DFT results

r²SCAN+rVV10 run on Rb2TeO3 (space group P21/c) finished: formation enthalpy = -1.7 eV/atom
r²SCAN+rVV10 run on AlGaK2Te4 (space group I-42m) finished: ρ_calc = 4.48 g/cm³, energy above the convex hull of competing phases = 1 meV atom⁻¹, atomization energy per atom = 3.21 eV/atom
r²SCAN+rVV10 run on Cr2Li2O7 (space group C2/c), (011) face (remark: about 0.5 eV less on a face of like energy) finished: semilocal electron affinity χ = E_vac − E_C = 5.81 eV, IE (semilocal DFT) = 8.45 eV
HSE06 run on Al3VO6 (space group R3) finished: computed VBM–CBM gap = 3.4 eV
r2SCAN run on IrMg3O6 (space group R-3) finished: volume = 11 A^3/atom
r2SCAN run on BiSr2 (space group I4/mmm) finished: formation enthalpy = -0.9 eV/atom
HSE06 run on Mg3HgS2Cl4 (space group C2/m) finished: magnetic moment = 0.0 Bohr magnetons per atom
r2SCAN run on Ta10Ge6Si (space group P-31m), (10-12) face finished: surface energy per unit area = 2.0 J m⁻²
r2SCAN run on AlTa2C MAX phase, neutral vacant Al site finished: total magnetic moment difference (cell with one vacancy minus perfect cell) = 0.00 μ_B
r2SCAN run on ScCuY2O6 (space group P-1), neutral vacant O site finished: total magnetic moment difference (cell with one vacancy minus perfect cell) = 2 μ_B
r2SCAN run on SmAlO3 (space group R-3c), (10-14) surface finished: surface energy per unit area = 1.6 J m⁻²
a fit to the RPA's screening (on r²SCAN's bands) run on Ga12TlAs13 (space group R3) finished: range-separation parameter = 1.18 Å⁻¹
r2SCAN run on Cu4Te2SeCl (space group I-42m), (112) surface, slab: large finished: E_ads(H) from r2SCAN = -0.29 eV, adsorption energy of OOH calculated with the r²SCAN functional = 4.22 eV, E_ads(H) − E_ads(OOH) (r²SCAN) = -4.51 eV
r2SCAN run on ZrZnK2SeS3 (space group Cm), elements: metals finished: minimum anti-site pair energy = 1.86 eV
r2SCAN run on CuSiAsS (space group R3m), (11-20) face finished: VBM depth below vacuum = 5.0 eV
r2SCAN run on C11b PdZr2, (110) face finished: workfunction = 3.8 eV
r2SCAN run on ordered Mg0.75Zn0.25S (space group P-43m), (210) face finished: surface energy per unit area = 0.9 J m⁻²
PBEsol run on Ga2Pt3Te2 (space group R-3m) finished: ρ_calc = 12.23 g/cm³, energy above the convex hull of competing phases = 179 meV atom⁻¹, density of states at the Fermi level = 0.47 per eV per atom
r2SCAN run on NbCsO3 (space group Pbcm) finished: volume = 21 A^3/atom; vs lab value: NbCsO3 (P21/c): volume 18.67 Å³/atom (diffraction)
r2SCAN run on VGaO4 (space group Cmcm), (110) face, on: cation (remark: with the H2O split) finished: adsorption energy E_ads of H2O on a surface metal or metalloid cation = -2.47 eV
HSE06 run on Al17AgBa7Se32 (space group P1) finished: computed VBM–CBM gap = 2.6 eV
r2SCAN run on Tl2S (space group P63/mmc) finished: shear modulus of elasticity = 7 GPa, Young's modulus E = 19 GPa
HSE06 run on Ag3SiO4 (space group R3c) finished: magnetic moment = 0.1 Bohr magnetons per atom
r²SCAN+rVV10 run on NiAs-type BiPt finished: ρ_calc = 14.79 g/cm³, energy above the convex hull of competing phases = -55 meV atom⁻¹, atomization energy per atom = 4.60 eV/atom, density of states at the Fermi level = 0.44 per eV per atom
r²SCAN+rVV10 run on AlZnCdAgS4 (space group I-4) finished: volume = 21 A^3/atom
r2SCAN run on Al2Pd (space group Fm-3m) finished: formation enthalpy = -0.6 eV/atom
r²SCAN+rVV10 run on Be7H4Te5 (space group P3) finished: ρ_calc = 4.24 g/cm³, energy above the convex hull of competing phases = 13 meV atom⁻¹, atomization energy per atom = 3.38 eV/atom
r²SCAN+U run on Co2Ni5SrO14 (space group P-1) finished: ρ_calc = 4.34 g/cm³, energy above the convex hull of competing phases = 73 meV atom⁻¹
r2SCAN run on Pt8Ta3Ti (space group Amm2) finished: shear modulus of elasticity = 88 GPa, Young's modulus E = 237 GPa
a learned potential, on a structure that the potential relaxed and DFT didn't run on Zr3Ge2Nb6S6 (space group P-62m) finished: mean atomic volume of the structure optimised with a machine-learned potential and not with DFT = 18.81 A^3/atom, MLIP formation energy (MLIP-relaxed structure, no DFT relaxation) = -1.068 eV/atom, machine-learned force field energy above the hull of competing phases (MLFF-optimised geometry, not optimised by DFT) = 174 meV atom⁻¹
a fit to the RPA's screening (on r²SCAN's bands) run on Rb4Sr2ZrNbO7N (space group Pc) finished: range-separation parameter = 1.35 Å⁻¹
r²SCANh run on Ag24OS7Br8 (space group P-1) finished: computed VBM–CBM gap = 1.1 eV